{"formula": "Cd1 Ce1 Cs1 Se3", "sg": "Cmcm", "xc": "r²SCAN", "volume per atom [Å³ per atom]": 33.9, "experiment": "volume 32.91 Å³/atom (153 K, diffraction)"}
{"formula": "Cu1 N3", "sg": "I41/a", "case": "r2SCAN-optimized structure", "xc": "DD-r²SCANH with spin-orbit coupling", "calculated VBM–CBM gap [eV]": 2.68, "experiment": "band gap 4.17 eV"}
{"formula": "HgTe", "sg": "F-43m", "xc": "vdW-DF-cx", "shear modulus (isotropic average) [GPa]": 12.2, "isotropic Young's modulus [GPa]": 33.3, "Poisson coefficient ν in the isotropic approximation": 0.362, "elastic stiffness constant C11 [GPa]": 49.1, "elastic stiffness constant C12 [GPa]": 35.9, "elastic stiffness constant C13 [GPa]": 35.9, "experiment": "shear modulus 14.6 GPa (290 K, Hill average from single-crystal stiffnesses), Young's modulus 39.4 GPa (290 K, Hill average from single-crystal stiffnesses), Poisson's ratio 0.344 (isotropic average of measured elastic constants), C11 54.1 GPa (300 K), C12 36.76 GPa (single crystal, 290 K, ultrasonic)"}
{"formula": "chrysoberyl (BeAl2O4)", "xc": "r²SCAN+D3", "a-axis lattice constant [Å]": 9.372, "cell parameter along the b axis [Å]": 5.456, "lattice constant c [Å]": 4.410, "experiment": "a = 9.404, b = 5.476, c = 4.427 Å (diffraction, on the paper's own axes)"}
{"formula": "TaNi3", "sg": "P21/m", "xc": "rev-vdW-DF2", "volume per atom [Å³ per atom]": 12.2, "experiment": "TaNi3 (Pmmn): volume 12.34 Å³/atom (diffraction)"}
{"formula": "Cs1 In1 Te2", "sg": "C2/c", "xc": "HSE", "volume per atom [Å³ per atom]": 44.7, "experiment": "volume 42.56 Å³/atom (293 K, diffraction)"}
{"formula": "cubic CaTiO3", "sg": "Pm-3m", "xc": "MACE-MPA-0 (a learned potential that was trained on PBE), at its own relaxed structure and not DFT's", "volume per atom [Å³ per atom]": 11.8, "experiment": "CaTiO3 (Pnma): volume 11.17 Å³/atom (diffraction)"}
{"formula": "F3 Sc1", "sg": "Pm-3m", "xc": "PBE+D3", "shear modulus (isotropic average) [GPa]": 41.4, "isotropic Young's modulus [GPa]": 108, "Poisson coefficient ν in the isotropic approximation": 0.304, "elastic stiffness constant C11 [GPa]": 241, "elastic stiffness constant C12 [GPa]": 17.5, "elastic stiffness constant C13 [GPa]": 17.5}
{"formula": "eulytite-type Bi4Ge3O12", "xc": "HSEsol", "calculated Eg (direct) [eV]": 5.00, "experiment": "band gap 4.1 eV (eulytite, 298 K, approximate value)"}
{"formula": "NdB6", "sg": "Pm-3m", "xc": "AM05", "elastic stiffness constant C33 [GPa]": 480, "elastic stiffness constant C44 [GPa]": 64.5, "elastic stiffness constant C66 [GPa]": 64.5, "experiment": "C44 59 GPa (single crystal, 200 K, ultrasonic)"}
{"formula": "H3 O4 P1", "sg": "P21/c", "xc": "PBE+D3", "ΔEf [eV atom⁻¹]": -1.55, "experiment": "formation enthalpy -1284.4 kJ/mol (298 K)"}
{"formula": "cubic CsSnCl3", "sg": "Pm-3m", "xc": "r²SCAN+rVV10", "ΔEf [eV atom⁻¹]": -1.70}
{"formula": "Cu1 Ga3 K2 Se6", "sg": "C2/c", "case": "structure relaxed with r2SCAN+rVV10", "xc": "LC-ωPBE", "calculated Eg (direct) [eV]": 7.03}
{"formula": "TiMn2", "sg": "P63/mmc", "xc": "HSE06+D3", "volume per atom [Å³ per atom]": 15.7, "experiment": "volume 13.38 Å³/atom (diffraction)"}
{"formula": "fcc Pd", "xc": "optB88-vdW", "magnetic moment [Bohr magnetons per atom]": 0.18}
{"formula": "Ce1 In3", "sg": "Pm-3m", "xc": "revPBE", "Ce spin moment [μ_B]": 0.83, "experiment": "ordered moment 0.65 μB (AuCu3 type, for Ce)"}
{"formula": "CoSb3 skutterudite", "xc": "HSE06+D3", "a-axis lattice constant [Å]": 8.863, "experiment": "a = 9.037 Å"}
{"formula": "B3 BeSe", "case": "r2SCAN-optimized structure", "xc": "G0W0 from HSE06", "calculated Eg (direct) [eV]": 6.20, "experiment": "smallest direct gap 5.5 eV (zincblende, direct gap at zone centre)"}
{"formula": "Ca1 Mg2", "sg": "P63/mmc", "xc": "revPBE", "a-axis lattice constant [Å]": 6.301, "lattice constant c [Å]": 10.190, "experiment": "a = 6.23 Å (hP12)"}
{"formula": "Na2 O7 Ti3", "sg": "P21/m", "xc": "HSE06+D3", "maximum phonon frequency at Γ with the non-analytical term correction [1/cm]": 1007}
{"formula": "L21 Co2FeSi", "xc": "r²SCAN", "a-axis lattice constant [Å]": 5.596, "experiment": "a = 5.64 Å (298 K)"}
{"formula": "Bi2 Cl8 Hg3 S2", "sg": "C2/m", "xc": "HSE06, corrected for spin-orbit coupling", "ΔEf [eV atom⁻¹]": -0.74}
{"formula": "bütschliite K2Ca(CO3)2", "xc": "r²SCAN0", "ΔEf [eV atom⁻¹]": -2.20}
{"formula": "Gd5 Si3", "sg": "P63/mcm", "xc": "rev-vdW-DF2", "magnetic moment [Bohr magnetons per atom]": 4.61}